Simulation summary

Calculations on Li1 Sb1 Te2 in P-3m1 with PET-OMAD-S (machine-learned potential) yield a volume per atom of 27 Å³/atom. Measurements on Bi1 Na3 O4 (P2/c) find a volume of 13.08 Å³/atom (diffraction). Calculations on Bi1 Na3 O4 in I-42m with DFT (PBE) yield a volume per atom of 18 Å³/atom. With DFT (PBE), we obtain for Ge3 O8 Si1 in P2/m a volume per atom of 9 Å³/atom. With MACE-MPA-0 (machine-learned potential), we obtain for Ni2AlAs in Pmc21 a volume per atom of 14 Å³/atom. With DFT (PBEsol), we obtain for Al3 Ge1 Hf8 in P422 a volume per atom of 19 Å³/atom. With PET-MAD-S 1.6 (machine-learned potential), we obtain for Cu3 Pt1 in C2/m a volume per atom of 13 Å³/atom. With DFT (PBEsol), we obtain for HgPb3S4 in Pm-3m a volume per atom of 24 Å³/atom. With EAM (force field), we obtain for L12 Pd3Au in Pm-3m a volume per atom of 15 Å³/atom. With DFT (PBE), we obtain for Al1 N5 Sc4 in C2/m a volume per atom of 11 Å³/atom. Calculations on antiperovskite Sc3InC with DFT-LDA yield a volume per atom of 18 Å³/atom. As measured, In (I4/mmm) has a volume of 26.02 Å³/atom (diffraction). With r2SCAN meta-GGA, we obtain for face-centered tetragonal In a volume per atom of 27 Å³/atom. Calculations on In1 Sb1 Se1 Te2 in R3m with DFT-LDA yield a volume per atom of 29 Å³/atom.